| Crystal | Case | Functional | Volume [Å³ per atom] | experiment |
|---|---|---|---|---|
| CrB-type calcium monosilicide | -3% uniaxial strain along [100] | DFT (LDA) | 22 | unstrained CaSi (Cmcm): volume 24.22 Å³/atom (diffraction) |